Simulation summary

* KLaSTe (R3m): DFT (LDA) ΔEf -1.7 eV per atom
* K2NaMnF6 (I4/mmm): PBE+U highest spin magnetic moment among all atomic sites 3.810 μB
* NaMgVO4 (Cmcm): PBE+U highest spin magnetic moment among all atomic sites 0.000 μB
* SnZnSSe (P-6m2): rev-vdW-DF2 ΔEf -0.4 eV per atom
* VTeClBr (Imm2): PBE+D3(BJ) electronic DOS in a window of about ±0.2 eV centered on the Fermi energy 0.542 states/eV per atom, Fermi-surface average of vF 2.621 10⁵ m/s, spin polarization near the Fermi level 83.95 %, highest spin magnetic moment among all atomic sites 1.816 μB
* Ba2MnTeO6 (I4/mmm): PBE+U length of lattice vector a 5.881 Å, cell length c 8.300 Å
* ordered ZrS1.25Se0.75 (Pm), in the unit cell of Pt4S5Se3: DFT-r2SCAN calculated band gap 0.0 eV
* Ti (Im-3m): PET-OMat-S (machine-learned potential) V/N 17 Å^3/atom; vs lab value: volume = 17.68 Å³/atom (298 K, diffraction)